Within GGA-PBEsol, triclinic Se3SiTl2 (P-1, No. 2) ((001) in-plane biaxial strain of -1.6%) (remark: without LO-TO splitting) is found to have an ω_max(Γ) of 446 cm-1.

Within r²SCAN, cubic CdPd2Zr (Fm-3m, No. 225) (remark: without LO-TO splitting) is found to have an ω_max(Γ) of 167 cm-1.

rhombohedral CMgN2 (R-3m, No. 166) ((0001) in-plane biaxial strain of -2%) was studied in r²SCAN (remark: without LO-TO splitting), where its ω_max(Γ) equals 2162 cm-1.

Within PET-OMat-S (machine-learned potential), tetragonal Sb2Te3 (I4_1md, No. 109) (remark: without LO-TO splitting) is found to have an ω_max(Γ) of 154 cm-1. Experiment gives Sb2Te3 (rhombohedral) a highest zone-centre phonon of 165 cm⁻¹ (A1g mode).

Within r²SCAN, rhombohedral AsIn7N2P4 (R3m, No. 160) (ε_[11-20] = -1.5%, uniaxial) (remark: without LO-TO splitting) is found to have an ω_max(Γ) of 517 cm-1.

tetragonal Ag2GeMgTe4 (I-42m, No. 121) was studied in HSE (remark: without LO-TO splitting), where its ω_max(Γ) equals 252 cm-1.

rhombohedral Lu2N2Zr (R-3m, No. 166) was studied in r²SCAN+D3(BJ) (remark: without LO-TO splitting), where its ω_max(Γ) equals 488 cm-1.

Within rev-vdW-DF2, B2 AlRh ((110) in-plane biaxial strain of -2%) (remark: without LO-TO splitting) is found to have an ω_max(Γ) of 316 cm-1.

Within r²SCAN, Cs2SiP2 (Ibam) (remark: without LO-TO splitting) is found to have an ω_max(Γ) of 471 cm-1.

Within r²SCAN, hexagonal CsLaTe2 (P6_3/mmc, No. 194) (remark: without LO-TO splitting) is found to have an ω_max(Γ) of 154 cm-1.

Within PET-OMat-S (machine-learned potential), rhombohedral GeSi2Sn2 (R3m, No. 160) (ε_[0001] = -1.6%, uniaxial) (remark: without LO-TO splitting) is found to have an ω_max(Γ) of 381 cm-1.

Within HSE, tetragonal CuLiMgS4Sn (I-4, No. 82) (remark: without LO-TO splitting) is found to have an ω_max(Γ) of 375 cm-1.

Within PET-OMat-S+D3(BJ) (machine-learned potential), monoclinic O3Sb2 (P2_1/c, No. 14) (remark: without LO-TO splitting) is found to have an ω_max(Γ) of 605 cm-1. Experimentally, O3Sb2 (Pccn) has a highest zone-centre phonon of 683 cm⁻¹ (by Raman scattering).

Within GGA-PBEsol, hexagonal Al2Ni4ScZr (P-6m2, No. 187) (remark: without LO-TO splitting) is found to have an ω_max(Γ) of 357 cm-1.

15R-CSi (+1.6% uniaxial deformation along [11-20], cell otherwise fixed) was studied in Tersoff (force field) (remark: without LO-TO splitting), where its ω_max(Γ) equals 962 cm-1. Experimentally, unstrained CSi (15R, R3m) has a highest zone-centre phonon of 965 cm⁻¹ (Raman).

Within r²SCAN+D3(BJ)-ATM, monoclinic Cl2F4InTl (C2/m, No. 12) (remark: without LO-TO splitting) is found to have an ω_max(Γ) of 480 cm-1.